Q: What does G₀W₀@r2SCAN, before the exciton give for Zn3Se2S (space group Cc)?
A: The calculated G0W0 band gap without excitonic effects is 2.85 eV.

Q: What does r2SCAN give for Fe3AlSi2 (space group P-3m1) (elements: metals)?
A: The lowest formation energy of an AB + BA antisite defect pair is 0.06 eV.

Q: What does r2SCAN+rVV10, against HSE06's band edges give for Ge incorporated on the Bi sublattice in Bi2Sr4O (space group I4mm)?
A: The energy of the defect's acceptor level (E_VBM = 0) is 0.43 eV, the depth of the deepest CTL from the closest band edge is 0.43 eV, the defect-related photoluminescence (PL) peak energy is 0.77 eV and the classical capture barrier height in the configuration coordinate diagram is 0.63 eV.

Task: estimate the r2SCANh result for Hf4BaN6 (space group Cmcm).
Answer: formation energy from the elements -1.76 eV per atom

Task: estimate the r2SCAN result for YAM (Al2Y4O9).
Answer: ε∞ (r2SCAN) 3.43

Q: What does RPBE give for the (01-12) surface of Li2Mg2Cu (space group R-3m)?
A: The E_ads(H) from RPBE is -0.31 eV.

Task: estimate the HSE06 result for Al2ZnGeN4 (space group I-42m) (wavelength: 589).
Answer: real part of the complex refractive index at 589 nm from HSE06 bands 2.14 and optical birefringence at a wavelength of 589 nm based on the HSE06 electronic structure 0.008

Q: What does PBEsol give for the (101) face of Hf2N (space group P42/mnm)?
A: The surface formation energy is 2.60 J m⁻².

Q: What does r2SCAN give for Hf6N (space group P-31m)?
A: The elongation of the Wulff shape is 1.12, the equilibrium crystal shape (ECS) flatness is 1, the Wulff area ratio A_{hkl}/A_total for the dominant form is 29 %, the average surface energy of the equilibrium crystal shape is 2.077 J m⁻², the 5 nm particle formation energy is -0.280 eV per atom and the sphericity (Wulff construction) is 0.95.

Q: What does r2SCAN give for Co3Sn2 (space group R-3m)?
A: The B0 is 112 GPa.

Task: estimate the HSE06 result for Ca12SO11F12 (space group P1).
Answer: calculated energy gap 4.81 eV

Q: What does HSE06+D3 give for GaS2 (space group P-1)?
A: The calculated energy gap is 2.16 eV.

Task: estimate the r2SCAN, against HSE06's band edges result for a Cu interstitial defect in AlInO3 (space group P63/mmc) (remark: with a trapped carrier that spread in a larger cell).
Answer: donor transition level below the conduction band minimum 0.07 eV

Q: What does HSE06 give for NaScS2O8 (space group C2/m)?
A: The calculated energy gap is 6.18 eV.

Q: What does r2SCAN, at 300 K give for CdSiN2 (space group Pna21)?
A: The DOS effective mass of electrons mde is 0.33 m₀ and the m*_DOS,h is 2.31 m₀.

Task: estimate the a search for hops corrected in HSE06 (with a learned potential, which alone relaxed some or all structures) result for zircon VGdO4 (ion: H, by: interstitial, directions: 1).
Answer: HSE06 migration barrier of interstitial H along the lowest-energy path 0.358 eV

When PbLi2GeS4 (I-42m) is measured, the optical gap is 2.41 eV (reported as an indirect gap, at an unstated temperature) and the density is 4.244 g/cm³ (tetragonal, 173 K, calculated from X-ray cell).
Q: What does HSE06+D3 give for PbLi2GeS4 (space group I-42m)?
A: The calculated minimum direct energy gap is 3.11 eV, the calculated band gap including spin-orbit coupling is 2.19 eV, the density is 4.46 g/cc and the ΔE vs. competing phases is -26 meV atom⁻¹.

Q: What does a fit to the RPA's screening (on r2SCAN's bands) give for TaCuK2Se4 (space group Fddd)?
A: The inverse range of the dielectric screening is 1.17 Å⁻¹.

Task: estimate the r2SCAN+rVV10 result for Pd3Ta4Te16 (space group C2/m).
Answer: B0 36 GPa

Task: estimate the r2SCAN result for a dilute Hf impurity in Ti3ScN4 (space group Cmmm).
Answer: solution energy of Hf -2.82 eV, ΔH_sol(Hf) at saturation 0.63 eV and change in crystal volume on incorporating a single hafnium impurity 4.9 Å^3

Task: estimate the r2SCAN result for FeSc2Si2 (space group C2/m).
Answer: modulus of rigidity 79 GPa and Young modulus 191 GPa

Experimentally, Te4O9 (R-3) has a volume of 13.97 Å³/atom (diffraction).
Task: estimate the r2SCAN+rVV10 result for Te4O9 (space group R-3).
Answer: volume per atom 14.0 Å³ per atom

Task: estimate the HSE06 result for Lu2Te4O11 (space group C2/c).
Answer: calculated minimum direct energy gap 4.78 eV, density 7.06 g/cc and ΔE vs. competing phases 4 meV atom⁻¹

As measured, SiC (cubic, beta, F-43m) has a formation enthalpy of -0.338 eV/atom (298.15 K).
Q: What does r2SCAN+rVV10 give for 8H-SiC (space group P63mc)?
A: The formation energy from the elements is -0.32 eV per atom.